First-principles data

Within PBE, CaLaBi2O6 (Fm-3m, No. 225) (remark: without LO-TO splitting) is found to have a maximum zone-center phonon frequency (no LO-TO splitting) of 586 1/cm. Within rev-vdW-DF2, PtZrSe4 (P-3m1) is found to have a formation enthalpy of -0.87 eV per atom. Sc3InN4 (C2/m, No. 12) (ordered, space group C2/m, 42% unlike pairs) was studied in PBE, where its V/N equals 11.9 Å3/atom. CrP (P63/mmc) was studied in LDA, where its theoretical density equals 5.899 g/cm3, its average nearest-neighbor distance equals 2.286 Å, its a equals 3.022 Å, its length of lattice vector c equals 5.908 Å and its avg. NN distance at the Cr site (6 neighbors) equals 2.286 Å. Experimentally, CrP (MnP type, Pnma) has a density of 5.46 g/cm³ (powder, direct density measurement). anatase titanium dioxide (I4_1/amd, No. 141) (+1.6% isotropic strain within the (100) plane) was studied in GFN1-xTB (tight binding), where its calculated band gap equals 1.68 eV. In experiments on unstrained TiO2 (I41/amd), the band gap is 3.4 eV. MgZnSe2 (P3m1, No. 156) (ordered, space group P3m1, 12% unlike pairs) was studied in PBE+D3 (remark: doubtful: it includes the strain energy of another functional's geometry), where its energy relative to the P3m1 ordering with 38% unlike pairs equals -3.830 meV atom⁻¹. Within PBEsol, SrMgS2 (R-3m, No. 166) is found to have a formation enthalpy of -1.77 eV per atom. Within PBE+D3(BJ), lanthanum ditelluride (LaTe2) (P4/nmm, No. 129) is found to have a mean density of states in a window of roughly ±0.4 eV centred on EF of 0.207 states/eV per atom. Within PBE, a 2D sheet of Sn3GeSSe7 (remark: doubtful) is found to have a conduction band minimum below the vacuum level of 5.36 eV. HfWO4 (Cmmm, No. 65) was studied in LAK (remark: doubtful: it includes the strain energy of another functional's geometry), where its formation enthalpy equals -2.78 eV per atom. HfSiC2 (P3m1, No. 156) (uniaxial strain ε = -2% along [0001]) was studied in PBE, where its calculated band gap equals 1.45 eV. BeCd2ZnSe4 (Pm, No. 6) (+0.75% isotropic strain within the (100) plane) was studied in revPBE, where its hole effective mass mh* harmonically averaged over directions equals 0.301 m₀. Within WC, In2ScAlN4 (Cm, No. 8) is found to have an electron effective mass of 0.19 m₀. Within PET-MAD-S 1.6 (machine-learned potential), cubic strontium titanate is found to have a lowest zone-centre optic mode frequency (negative when imaginary) of -65.71 1/cm. Within HSE06@PBE, B4SbAs2P (P-42m, No. 111) is found to have a calculated lowest direct bandgap of 1.627 eV. Within MACE-MPA-0 (machine-learned potential), Pt3GeSi (Cmcm) is found to have a K0 of 194 GPa. Pt3CoGeSi3 (Pm, No. 6) (at a pressure of 16 GPa) was studied in PBEsol, where its V/N equals 13.4 Å3/atom. magnesium oxide (MgO) (-1.5% isotropic strain within the (111) plane) was studied in CHGNet 0.3.0 (machine-learned potential), where its V/N equals 9.4 Å3/atom. Experimentally, unstrained MgO (Fm-3m) has a volume of 9.34 Å³/atom (296 K, diffraction). Within PET-OMat-S (machine-learned potential), GaAlNSb (Pm) is found to have a formation enthalpy of -0.22 eV per atom. Within PBEsol, 2H-barium manganite (P6_3/mmc, No. 194) (remark: not the ground state) is found to have a highest spin magnetic moment among all atomic sites of 2.393 Bohr magnetons. In experiments on it, the ordered moment is 1.31 μB (for Mn, 1.7 K, neutron powder diffraction). Sc3InYN5 (R3m, No. 160) was studied in SevenNet-0 (machine-learned potential) (remark: without LO-TO splitting), where its maximum zone-center phonon frequency (no LO-TO splitting) equals 604 1/cm. Within PBE+U, RbNiGeO4 (Pna2_1, No. 33) is found to have a highest spin magnetic moment among all atomic sites of 2.110 Bohr magnetons. Within PBE, MnFeCo6 (P4/mmm, No. 123) (-0.8% isotropic strain within the (110) plane) (remark: doubtful) is found to have a mean density of states in a window of roughly ±0.2 eV centred on EF of 1.228 states/eV per atom, a spin polarization ratio near the Fermi energy of -40.14 % and a highest spin magnetic moment among all atomic sites of 2.504 Bohr magnetons. Within WC, barium iron niobate (Ba2FeNbO6) (P4/mmm, No. 123) (remark: not the ground state) is found to have a magnetic moment of 0.41 Bohr magnetons per atom.